We ran PET-OMat-S (machine-learned potential) on AgCuIn2Se4 (I-4) and found that its mean atomic volume is 27.1 A^3/atom.
We ran PET-OMat-S (machine-learned potential) on As4CdMg4Zn (P-4m2) (superlattice period 2 + 2) and found that its mean atomic volume is 21.1 A^3/atom.
We ran DFT-PBE on AlAs2GaIn2P2 (Pm) (superlattice period 3 + 3) and found that its mean atomic volume is 25.0 A^3/atom.
We ran SevenNet-0+D3(BJ) (machine-learned potential) on AlAs3Ga2InSb (R3m) (superlattice period 2 + 2) and found that its mean atomic volume is 25.6 A^3/atom.
We ran PBE+D3(BJ) on C4NbSb2Ta (P3m1) (superlattice period 1 + 1) and found that its mean atomic volume is 17.6 A^3/atom.
We ran PET-OMAD-S (machine-learned potential) on C2SiW (I-42d) and found that its mean atomic volume is 11.6 A^3/atom.
When AlAsGaP (Pmm2) (superlattice period 1 + 1) is calculated with DFT-PBEsol, the mean atomic volume is 21.5 A^3/atom.
We ran PET-OMAD-S (machine-learned potential) on LiMg (P-6m2) (superlattice period 1 + 1) and found that its mean atomic volume is 20.9 A^3/atom.
We ran PET-OMat-S (machine-learned potential) on AlCo2Ti (P4/mmm) and found that its mean atomic volume is 12.4 A^3/atom.
We ran DFT-PBEsol on Al2As2Sc2TaV (Pm) (superlattice period 2 + 2) and found that its mean atomic volume is 16.7 A^3/atom.
As measured, BaTiO3 (Pm-3m) has a volume of 12.86 Å³/atom (diffraction). When cubic BaTiO3 (Pm-3m) is calculated with PET-OMAD-S (machine-learned potential), the mean atomic volume is 12.6 A^3/atom.
We ran rev-vdW-DF2 on MoReS2SeTe (Pm) (superlattice period 2 + 2) and found that its mean atomic volume is 20.3 A^3/atom.
We ran DFT-PBEsol on Cd2Hf (Fd-3m) and found that its mean atomic volume is 20.2 A^3/atom.
In experiments on MgCuSn (F-43m), the volume is 20.09 Å³/atom (diffraction). When MgCuSn (F-43m) is calculated with SCAN, the mean atomic volume is 19.4 A^3/atom.
We ran SevenNet-l3i5 (machine-learned potential) on BaSrTi2O6 (Pmma) (2 + 2 superlattice) and found that its mean atomic volume is 12.7 A^3/atom.
We ran SevenNet-0 (machine-learned potential) on LiNaNbO6Ta (R3) (superlattice period 2 + 2) and found that its mean atomic volume is 11.8 A^3/atom.